Calculated properties

When Ca2WMoO8 in C2 (under uniaxial strain of -2.4% in the [010] direction) is calculated with PBE, the a-axis lattice constant is 11.47 Å, the b lattice parameter is 6.405 Å, the lattice parameter c is 5.009 Å, the volumetric mass density is 4.783 g cm⁻³, the average distance from each atom to its closest neighbor is 1.913 Å and the min. W–1NN distance is 1.810 Å.

We ran r2SCAN on YSc2InN4 in P4/mmm and found that its formation energy from the elements is -1.53 eV/atom.

When SnS2 in I-42d is calculated with GW (G0W0@LDA), the calculated direct gap Eg,dir is 2.623 eV. Measurements on SnS2 (P-3m1) find a smallest direct gap of 2.88 eV (optical measurement).

When Pb4Zr2Sb2O13 in Imm2 (uniaxial ε_[100] = -3.6%, ε⊥ = 0) is calculated with PBEsol (remark: doubtful), the harmonic mean of the directional hole effective masses is 0.869 m_e.

When germanane (GeH) in P-3m1 is calculated with r2SCAN+rVV10, the compression modulus is 25 GPa.

When Bi4AsO4I in C2/m (under uniaxial strain of +0.75% in the [001] direction) is calculated with r2SCANh, the calculated direct gap Eg,dir is 1.068 eV.

When Ti3Fe6Sn2C in P-3m1 is calculated with LAK, the formation energy from the elements is 0.57 eV/atom.

We ran optB88-vdW on HfMnCo in Imma (remark: not the ground state) and found that its near-Fermi-level density of states (DOS, window half-width ≈ 0.2 eV) is 1.140 states/eV per atom, its spin polarization near the Fermi level is -8.13 % and its largest local spin magnetic moment μ_spin is 0.805 Bohr magnetons.

We ran PBEsol on Si2N2O in Cmc21 (+3.6% biaxial strain in the (010) plane, other dimensions held) and found that its average distance from each atom to its closest neighbor is 1.699 Å, its min. O–1NN distance is 1.660 Å and its maximum first-shell bond length around oxygen is 1.660 Å.

We ran LDA on WSi3C4 in P3m1 (remark: doubtful: it includes the strain energy of another functional's geometry) and found that its formation energy from the elements is -0.01 eV/atom.

We ran PBEsol on InAlO3 in R3m (-3% biaxial strain parallel to (11-20)) (remark: doubtful) and found that its harmonic mean of the directional hole effective masses is 1.555 m_e.

We ran PBEsol on Ni3Cd3AlAs in Pmm2 (P = 5 GPa) and found that its near-Fermi-level density of states (DOS, window half-width ≈ 0.2 eV) is 0.358 states/eV per atom.

We ran optB88-vdW on V2W2CN3 in Pmm2 ((001) in-plane biaxial strain of +2%, no out-of-plane cell relaxation) and found that its near-Fermi-level density of states (DOS, window half-width ≈ 0.2 eV) is 0.331 states/eV per atom, its elastic strain energy is 20.14 meV/atom and its mean biaxial stress (tension positive) is 16.09 GPa.

We ran r2SCAN on orthorhombic CrVO4 in Cmcm (remark: not the ground state) and found that its largest local spin magnetic moment μ_spin is 2.817 Bohr magnetons. Measurements on it find an ordered moment of 2.1 μB (powder, for Cr, 4.2 K, low-resolution neutron diffraction).

We ran r2SCAN on Ru3Ir in Pmm2 (-1.5% biaxial strain parallel to (010)) and found that its average volume per atom is 13.4 A^3/atom.

When ordered Ge0.5Si2.5N4 in Pm (-3% biaxial strain parallel to (001)) is calculated with revPBE, the me* is 0.75 m_e.

We ran PET-MAD-S 1.6 (machine-learned potential) on pre-perovskite PbTiO3 in I4/m and found that its average volume per atom is 14.7 A^3/atom. Measurements on it find a volume of 14.65 Å³/atom (293 K, diffraction).

We ran SevenNet-0+D3(BJ) (machine-learned potential) on ordered Ga0.5Al0.5N in P3m1 (50% unlike-species pairs, P3m1 ordering) and found that its average volume per atom is 10.9 A^3/atom.

We ran WC on Ba2CoMoO6 in Fm-3m and found that its magnetization M is 0.30 μB/atom.

We ran PBE on Si6Ge3CSn2 in Cm and found that its average volume per atom is 21.5 A^3/atom.

We ran LDA on In2B2N3P in Pmm2 (at 2 GPa) (remark: doubtful) and found that its harmonic mean of the directional hole effective masses is 0.412 m_e.

We ran MS2 on a nanosheet of TlGaSSe (remark: doubtful) and found that its conduction band minimum below the vacuum level is 5.43 eV.

We ran PBEsol on NiZnGe2 in P-3m1 and found that its lowest q = 0 optical phonon frequency ν_opt (minus sign if imaginary) is 104.2 cm⁻¹.

We ran LDA on ordered AlP0.75As0.25 in Amm2 and found that its compression modulus is 86 GPa.

We ran GLLB-SC on Sc2AlN3 in C2/c and found that its calculated direct gap Eg,dir is 2.987 eV.

When cubic BaTiO3 in Pm-3m is calculated with PBEsol, the relative energy vs. the Amm2 polymorph is 5.09 meV/atom.

We ran PET-OMat-S (machine-learned potential) on NiAs-type TiAs in P63/mmc and found that its average volume per atom is 17.8 A^3/atom.

We ran r2SCAN+D3(BJ) on WMoS2Te2 in Cm (-0.75% biaxial strain in the (100) plane) and found that its a-axis lattice constant is 14.07 Å, its b lattice parameter is 3.335 Å, its lattice parameter c is 5.733 Å, its volumetric mass density is 7.546 g cm⁻³, its average distance from each atom to its closest neighbor is 2.498 Å and its min. W–1NN distance is 2.384 Å.

We ran PBEsol on Ti2WCu3 in P3m1 (P = 15 GPa) and found that its near-Fermi-level density of states (DOS, window half-width ≈ 0.2 eV) is 0.929 states/eV per atom.

When AlBN2 in P-6m2 (P = 2 GPa) is calculated with PBE, the calculated direct gap Eg,dir is 2.175 eV.

We ran r2SCAN on CrMn2PO7 in Cm and found that its magnetization M is 1.00 μB/atom.

We ran r2SCAN on cubic YSn3 (remark: doubtful) and found that its near-Fermi-level density of states (DOS, window half-width ≈ 0.2 eV) is 0.467 states/eV per atom and its average band velocity magnitude at EF is 7.606 10⁵ m/s.